Calculated properties

crystal  space group  theory  result  experiment
C12H14N8S2  C2/c  DFT-HSE06  calculated min. direct gap 4.74 eV; calculated band gap including spin-orbit coupling 4.74 eV  -
Li2ScSbSe4  P2/m  DFT-r2SCAN  calculated min. direct gap 1.64 eV; calculated band gap including spin-orbit coupling 1.26 eV  -
BaSr2WO6  P21/c  DFT-HSE06  calculated min. direct gap 4.68 eV; calculated band gap including spin-orbit coupling 4.31 eV; calculated SOC-corrected minimum direct gap 4.63 eV  -
Rb3Ta3O6(BO3)2  P-62m  DFT-r2SCAN  calculated min. direct gap 3.31 eV; calculated band gap including spin-orbit coupling 3.15 eV  -
Rb2PtH4  P42/mnm  DFT-HSE06  calculated min. direct gap 4.45 eV; calculated band gap including spin-orbit coupling 4.14 eV; calculated SOC-corrected minimum direct gap 4.15 eV  -
C10H13N5OS  C2  DFT-HSE06  calculated min. direct gap 4.07 eV; calculated band gap including spin-orbit coupling 3.98 eV  -
CdBeTe2  Cm  DFT-HSE06  calculated min. direct gap 2.48 eV; calculated band gap including spin-orbit coupling 2.26 eV; calculated SOC-corrected minimum direct gap 2.26 eV  -
K2IrCl4F2  I4/mmm  DFT-HSE06  calculated min. direct gap 1.79 eV  -
Nb3W(PO4)6  R3  DFT-HSE06  calculated min. direct gap 0.74 eV  -
KPbYCl6  P-31c  DFT-HSE06  calculated min. direct gap 5.69 eV; calculated band gap including spin-orbit coupling 4.80 eV; calculated SOC-corrected minimum direct gap 4.82 eV  -
SnH5C2PO3  Cc  DFT-HSE06  calculated min. direct gap 5.14 eV; calculated band gap including spin-orbit coupling 5.05 eV; calculated SOC-corrected minimum direct gap 5.12 eV  -
ZnIn2Se4  Fd-3m  DFT-HSE06  calculated min. direct gap 1.32 eV; calculated band gap including spin-orbit coupling 1.13 eV  ZnIn2Se4 (alloy, I-42m): smallest direct gap = 1.82 eV; ZnIn2Se4 (phase not stated): band gap = 1.82 eV (single crystal, photoelectric measurements)